Simulation summary

With PBEsol+SOC, we obtain for Ga2 Mn1 Ni3 (P-3m1) a calculated bandgap energy of 0.0 eV. Calculations on SrRh2As2 (P21/c) with N12 yield a calculated bandgap energy of 0.0 eV. Calculations on the (101) surface of Y5NiAu4 (P4/mmm) (6.9 Å film) with HISS yield a calculated bandgap energy of 0.0 eV. With HISS, we obtain for the (010) surface of Sc2Te3 (Immm) (14.4 Å film) a calculated bandgap energy of 1.4 eV. Calculations on Bi1 Co1 S2 (C2/m) with HISS yield a calculated bandgap energy of 0.0 eV. Calculations on a film with its surfaces parallel to the (11-20) planes of O7 P1 V3 (about 8 Å thick, orientation given in the ordered crystal's axes, with titanium in place of the outermost vanadium) with r2SCAN yield a calculated bandgap energy of 0.5 eV. Calculations on the (100) surface of NbAs2 (C2/m) (8.1 Å film) with SCAN yield a calculated bandgap energy of 0.0 eV. In the lab, bulk NbAs2 (C2/m) shows a band gap of 0 eV (a metal, no gap). With r2SCAN+rVV10, we obtain for InGaWO6 (P-421m) a calculated bandgap energy of 1.9 eV. With N12-SX, we obtain for the (001) Mg3 O6 W1 surface (P21/c) (11.3 Å thin film) a calculated bandgap energy of 4.8 eV. With HSE06, we obtain for the (10-10) surface of MgSc2SnO6 (P-3m1) (5.8 Å film) a calculated bandgap energy of 2.9 eV. With LDA, we obtain for Ag1 Ga1 O1 S1 (P21/c) a calculated bandgap energy of 0.6 eV. Calculations on hcp Al (P63/mmc) with HSE06 yield a calculated bandgap energy of 0.0 eV. Experimentally, Al (Fm-3m) has a band gap of 0 eV (a metal, no gap). Calculations on the (110) In1 Ni2 Zr2 surface (Cmmm) (7.5 Å thin film) with r2SCAN yield a calculated bandgap energy of 0.0 eV. Calculations on Rh2As2TeSe (P21) with r2SCAN yield a calculated bandgap energy of 0.6 eV. Calculations on the (10-11) ilmenite-type ZnGeO3 surface (R-3) (16.5 Å thin film) with HSE06 yield a calculated bandgap energy of 3.6 eV. With HSE06, we obtain for Br6 Mn1 V2 (C2/m) (remark: not the ground state) a calculated bandgap energy of 3.4 eV. Calculations on Hf1 Mn2 O8 W1 (Cmmm) with HSEsol (remark: not the ground state) yield a calculated bandgap energy of 2.5 eV. Calculations on In1 O1 (I4/mmm) with HSE06 yield a calculated bandgap energy of 1.6 eV. Calculations on the (001) In1 Ir1 O4 surface (P2/c) (5.3 Å thin film) with HISS+SOC (remark: doubtful) yield a calculated bandgap energy of 2.2 eV. With rSCAN, we obtain for the (0001) hcp Hf surface (P63/mmc) (12.5 Å thin film) a calculated bandgap energy of 0.0 eV. Experimentally, bulk Hf (hcp, P63/mmc) has a band gap of 0 eV (a metal, no gap). Calculations on an atomically thin sheet of Se4 Sn1 Zr1 (P21/m) (2L) with optB86b-vdW yield a calculated bandgap energy of 0.6 eV. Calculations on Co8 Rh1 Ti3 (P2/m) with r2SCAN+rVV10 (remark: doubtful) yield a calculated bandgap energy of 0.0 eV. With HSE06, we obtain for a sheet of Ag2TcBr6 (R-3) (2 layers) a calculated bandgap energy of 0.0 eV. Calculations on Al1 As6 Ga4 In1 (P3) with HSE06 yield a calculated bandgap energy of 1.2 eV. Calculations on the (110) surface of BiSO3F (P21/m) (7.6 Å film) with r2SCAN yield a calculated bandgap energy of 3.7 eV. With PBEsol, we obtain for a (110) film of La2Sc (about 10 Å thick, with Ce for the outermost La) a calculated bandgap energy of 0.0 eV. Calculations on the (010) surface of Ni3Sb2As2 (P21/c) (6.4 Å film) with HSE06 yield a calculated bandgap energy of 0.0 eV. Calculations on the (001) Na2 O3 Ti1 surface (C2/c) (5.0 Å thin film) with HSE12s yield a calculated bandgap energy of 5.0 eV. With HSE06, we obtain for Cr3 Pd1 (Pm-3n) a calculated bandgap energy of 0.0 eV. Calculations on BaCaSr2Zn2Bi4 (Cm) with M06-SX yield a calculated bandgap energy of 0.2 eV. With HSE06, we obtain for C1 Ge8 Pb1 (Cm) a calculated bandgap energy of 0.0 eV. Calculations on the (101) Cr4 Ni1 V5 surface (P4/mmm) (8.5 Å thin film) with HISS yield a calculated bandgap energy of 0.0 eV.